Calculated properties

With r²SCAN, we obtain for tetragonal AcBiTe (space group No. 139) a computed band gap of 0.00 eV.
Calculations on rhombohedral manganese bismuth selenide (space group No. 166) with r2SCAN+rVV10 yield a magnetic moment of 0.00 μB per atom.
Experiment gives PbMoO4 (I41/a) a volume of 14.88 Å³/atom (diffraction). Calculations on scheelite-type lead molybdate with HSEsol yield a volume of 14.6 Å³ per atom.
With HSE06+D3, we obtain for monoclinic lanthanum diselenide (space group No. 14) a computed least direct gap of 1.08 eV and a density of 6.64 g/cm³.
Calculations on orthorhombic NbV5Ge2C (space group No. 38) with r²SCAN yield a computed band gap of 0.00 eV.
With r²SCAN, we obtain for Ba2YTaO6 (space group I4/m) a volume of 15.1 Å³ per atom.
In experiments on InAs (F-43m), the formation enthalpy is -0.293 eV/atom (298 K). Calculations on rhombohedral indium arsenide (space group No. 160) with GGA-PBE yield a formation energy of -0.04 eV per atom.
With r2SCAN+rVV10, we obtain for rhombohedral SrThN2 (space group No. 166) a density of 7.97 g/cm³, an energy above competing phases of -184 meV/atom and a cohesive energy of 6.07 eV/atom.